Computed values

| compound | space group | case | functional | remark | result | measured |
|---|---|---|---|---|---|---|
| BaRuO3 | P63mc | -3% biaxial strain in the (10-10) plane | PBEsol | - | density of states within about 0.2 eV of the Fermi level 0.735 states/eV per atom; energy relative to the unstrained cell 17.03 meV/atom; mean in-plane stress, positive in tension -5.919 GPa | - |
| Ta3WAs4 | Cc | - | LDA | doubtful: it includes the strain energy of another functional's geometry | energy of formation -0.37 eV/atom | - |
| Cs2KCoC6N6 | Fm-3m, cubic | - | HSE06 | - | density 2.235 g/cm³; mean distance to the nearest neighbour 1.672 Å; lattice constant a 11.56 Å; mean distance from the K site to its 6 nearest neighbours 2.747 Å | - |
| La3Ru2Zn4 | C2/m, monoclinic | - | PBEsol | - | density of states within about 0.2 eV of the Fermi level 0.585 states/eV per atom; shear modulus (Hill average) 21.68 GPa; Young's modulus (Hill average) 58.79 GPa; Poisson's ratio (Hill average) 0.356; longitudinal speed of sound in a polycrystal 3.550 km/s; transverse speed of sound in a polycrystal 1.679 km/s | - |
| Mg4Se2I3Br | Cm, monoclinic | - | PET-OMat-S+D3(BJ) (machine-learned potential) | - | bulk modulus 27 GPa | - |
| K2PdSe2 | Cmc21, orthorhombic | in the K2PdS2 lattice | HSE06 | - | onset of strong absorption (10 per μm) 2.824 eV; refractive index at 589 nm 2.671; refractive index at 193 nm 2.023; extinction coefficient at 193 nm 1.413 | - |
| Sc6Sn2N | P-3m1, trigonal | - | SevenNet-0 (machine-learned potential) | - | energy of formation -0.92 eV/atom | - |
| Ca2CoOsO6 | I4/m, tetragonal | - | r2SCAN | - | net moment 0.48 μB/atom | Ca2CoOsO6 (P21/c): saturation moment per atom = 0.177 μB (powder, 5 K, SQUID hysteresis loop to 5 T) |
| Ba2CaScTi2O9 | P-3m1, trigonal | - | mBEEF | - | energy of formation -3.28 eV/atom | - |
| MgGa2SnN4 | Pmm2, orthorhombic | - | r2SCAN | - | volume 12.7 Å³/atom | - |
| La2Cu2O5 | Pbam, orthorhombic | - | PBEsol+DMFT | - | largest lasting moment of a d shell in the paramagnet 0.778 μB; largest instantaneous moment of a d shell 0.920 μB | - |
| NaMnAs | P4/nmm, tetragonal | - | TASK | not the ground state | net moment 1.40 μB/atom | - |